First-principles data

| Crystal | Space group | Case | experiment | Theory | Result |
|---|---|---|---|---|---|
| Sc2GaN3 | P-3m1, No. 164 | at the lattice parameters of Sc2InN3 | - | GW (G0W0@PBE) | theoretical Eg^dir 2.855 eV |
| ZrCo6Ge3Si3 | P-6m2 | - | - | SevenNet-l3i5 (machine-learned potential) | volume 12.6 Å3/atom |
| NaLiBi2O6 | R3 | - | - | SevenNet-l3i5 (machine-learned potential) | incompressibility 53 GPa |
| ordered In0.6Al0.4Sb | Imm2, No. 44 | - | - | r²SCAN | D_calc 5.102 g/cm³; mean distance to the closest neighbouring atom 2.733 Å; a 4.528 Å; unit-cell parameter b 22.65 Å; unit-cell edge length c 6.393 Å; average nearest-neighbor distance at the 4-coordinate In site 2.824 Å |
| ScInO3 | R32, No. 155 | - | - | r²SCAN | electron effective mass 0.37 m_e |
| Li4AsH | I4_1/a, No. 88 | ε_[001] = -2.25%, uniaxial | - | HSE06@PBE | theoretical energy gap 1.54 eV |
| PbTiO3 | Pm-3m, No. 221 | - | - | r²SCAN+SOC | directional harmonic mean hole mass ⟨1/mh*⟩⁻¹ 0.415 m_e |
| wurtzite CdTe | P6_3mc, No. 186 | - | CdTe (F-43m): volume 34.01 Å³/atom (diffraction) | Stillinger-Weber (force field) | volume 34.4 Å3/atom |
| Cr3NiPb4 | P-3m1 | - | - | SevenNet-l3i5 (machine-learned potential) | ΔHf 0.49 eV per atom |
| FeCr2Se4 | C2/m, No. 12 | - | FeCr2Se4 (monoclinic, NiAs-related, C2/m): density 5.71 g/cm³ (X-ray) | LDA | a 12.11 Å; unit-cell parameter b 3.242 Å; unit-cell edge length c 5.908 Å; D_calc 7.557 g/cm³; mean distance to the closest neighbouring atom 2.340 Å; interaxial angle β in the conventional cell 115.7 ° |
| Hg4SSe2Te | P3m1, No. 156 | - | - | GGA-PBEsol | ΔHf -0.16 eV per atom |
| MnIr2NiAl4 | Cmmm, No. 65 | at the lattice parameters of MnCo2NiAl4 | - | RPBE | magnetization M 0.12 μB per atom |